GGA-PBEsol gives BaSn2P2 (I4/mmm) (on the lattice of BaZn2P2) a mean nearest-neighbour (NN) spacing of 2.584 angstrom and a ⟨d⟩ from the Sn site to its 4 NNs of 2.809 angstrom.
GGA-PBE gives trigonal barium zirconium ruthenium oxide Ba3ZrRu2O9 (P-3m1) an average DOS within approximately ±0.4 eV of the Fermi level of 0.284 states/eV per atom, a spin polarisation near the Fermi level of -31.24 %, a G_VRH of 90.91 GPa, a VRH-averaged elastic modulus E of 229.4 GPa, an elastic constant C11 of 278.5 GPa and an elastic constant C12 of 98.58 GPa.
Experiment gives unstrained SiC (F-43m) a volume of 10.35 Å³/atom (diffraction). MEAM (force field) predicts that zinc-blende carborundum (-1.5% uniaxial deformation along [001]) has a volume per atom of 10.3 Å^3/atom.
GGA-PBEsol predicts that Pd2Ag7Cu3Sn4 (Pm) (-3.6% uniaxial strain along [001]) has a volume per atom of 16.6 Å^3/atom.